## SiSSe [#25]
r²SCAN+D3(BJ) results
volume: 22.8 A^3/atom

## Cu2Al [#71]
OFR2 results
volume: 12.2 A^3/atom

## ZrTa5B6 [#12], +2% biaxial strain in the (001) plane
GGA-PBEsol results
volume: 12.6 A^3/atom

## GdInS2 [#166]
r²SCAN results
volume: 26.3 A^3/atom

## TiNiCo2 [#123]
MACE-MPA-0 (machine-learned potential) results
volume: 11.8 A^3/atom

## GeCl4 [C2/c]
HSE06+D3 results
volume: 32.4 A^3/atom
observed: GeCl4 (P21/c): volume = 29.76 Å³/atom (193 K, diffraction)

## MnCrF5 [C2/c]
HSE06 results
volume: 13.1 A^3/atom
observed: volume = 12.86 Å³/atom (diffraction)

## Sn3P4 [#215], +1.6% biaxial strain in the (111) plane
HSE06 results
volume: 25.6 A^3/atom

## Sr3LiPd3 [#63]
SevenNet-l3i5 (machine-learned potential) results
volume: 26.0 A^3/atom

## C2H10N2O5 [P21212], +0.8% biaxial strain in the (100) plane
r²SCAN+D3(BJ) results
volume: 7.9 A^3/atom
observed: unstrained C2H10N2O5 (P21212): volume = 8.30 Å³/atom (diffraction)

## ZrSnSe2Te2 [P-3m1]
rev-vdW-DF2 results
volume: 28.9 A^3/atom

## GaAlSe2 [#140]
GGA-PBEsol results
volume: 22.3 A^3/atom